First-principles data

| Compound | Space group | Case | Method | Remark | Highest-frequency Γ mode without LO–TO splitting [cm-1] | lab value |
|---|---|---|---|---|---|---|
| Mg1 Na2 Se2 | Ibam, No. 72 | under uniaxial strain of -1.2% in the [001] direction | PBEsol | without LO-TO splitting | 362 | - |
| ordered MoSe1.5Te0.5 | P3m1, No. 156 | under uniaxial strain of -1% in the [11-20] direction | PBE+D3(BJ) | without LO-TO splitting | 344 | - |
| ordered Al0.5InGa0.5O3 | R3, No. 146 | - | MACE-MPA-0 (machine-learned potential) | without LO-TO splitting | 628 | - |
| thorianite (ThO2) | - | biaxial ε_∥ = +2%, (001) plane | r2SCAN+D3(BJ)-ATM | without LO-TO splitting | 464 | ThO2 (Fm-3m): highest zone-centre phonon = 466 cm⁻¹ (by Raman spectroscopy, on a single crystal) |
| Ga1 O3 Sc1 | R3c, No. 161 | - | PET-OMAD-S (machine-learned potential) | without LO-TO splitting | 636 | - |
| Ag1 F4 Sb1 | R-3m, No. 166 | - | SevenNet-0 (machine-learned potential) | without LO-TO splitting | 368 | - |
| ordered In0.6Ga0.4P | R3m, No. 160 | - | GFN1-xTB (tight binding) | without LO-TO splitting | 368 | - |
| In3 S2 Sb1 Se4 | Cm, No. 8 | - | PET-MAD-S 1.6+D3(BJ) (machine-learned potential) | without LO-TO splitting | 304 | - |
| As1 Cd1 Sc1 Ta1 | Pmmn, No. 59 | - | PET-OMAD-S (machine-learned potential) | without LO-TO splitting | 282 | - |
| TiRuIrAl | P4mm | at 3 GPa | PBEsol | without LO-TO splitting | 416 | - |
| Ag2 Fe1 O2 | R-3m, No. 166 | - | PET-OMat-S (machine-learned potential) | doubtful: it relaxed to a cell whose proportions differ from the given one's by over 8%; without LO-TO splitting | 568 | - |
| Na2 Pt1 | P6_3/mmc, No. 194 | biaxial ε_∥ = +1.5%, (10-10) plane | PBE | without LO-TO splitting | 217 | - |
| ordered Zn0.5Mg0.5 | P4/mmm, No. 123 | - | PET-OMAD-S (machine-learned potential) | doubtful; without LO-TO splitting | 216 | - |
| O3 Sn1 Sr1 | Pm-3m, No. 221 | fixed SrTiO3 cell | r²SCAN | without LO-TO splitting | 856 | - |
| O6 Pb2 Sn1 Ti1 | Fm-3m, No. 225 | - | PBE | without LO-TO splitting | 765 | - |
| Ga1 Si1 Y1 | P-62m, No. 189 | - | SevenNet-l3i5 (machine-learned potential) | without LO-TO splitting | 245 | - |